First-principles data

1. ScRh3 (P6_3/mmc): MACE-MPA-0 (machine-learned potential) E_form -0.59 eV atom⁻¹ [experimental value: ScRh3 (Pm-3m): formation enthalpy = -206.8 kJ/mol, or -0.5358 eV/atom (powder, direct synthesis calorimetry)]
2. LaLuNb2O8 (Cm), under biaxial strain of -2% in the (001) plane: DFT (PBEsol) strain energy per atom 7.582 meV per atom, mean in-plane stress (negative in compression) -4.563 GPa
3. HfSiSe (P4/nmm): PET-OMAD-S (machine-learned potential) (remark: without LO-TO splitting) top zone-centre optical mode 332 1/cm
4. β-GaSe (P6_3/mmc), under biaxial strain of -1% in the (10-10) plane: r²SCAN+D3(BJ) computed energy band gap 1.43 eV [experimental value: unstrained GaSe (P63/mmc): band gap = 2.0 eV]
5. MgHfPtPd (F-43m): TM D(E) averaged from about 0.2 eV below to about 0.2 eV above EF 0.537 states/eV per atom, average Fermi velocity 5.973 10⁵ m/s
6. RuCuAl4 (P3m1): DFT (PBEsol) (remark: without LO-TO splitting) top zone-centre optical mode 341 1/cm
7. Ag2Al2STeSe2 (C2): DFT (r2SCAN) static dielectric constant κ 8.7
8. AlB2-type MgB2 (P6/mmm): DFT (PBEsol) volume per atom 9.5 Å³/atom [experimental value: volume = 9.68 Å³/atom (diffraction)]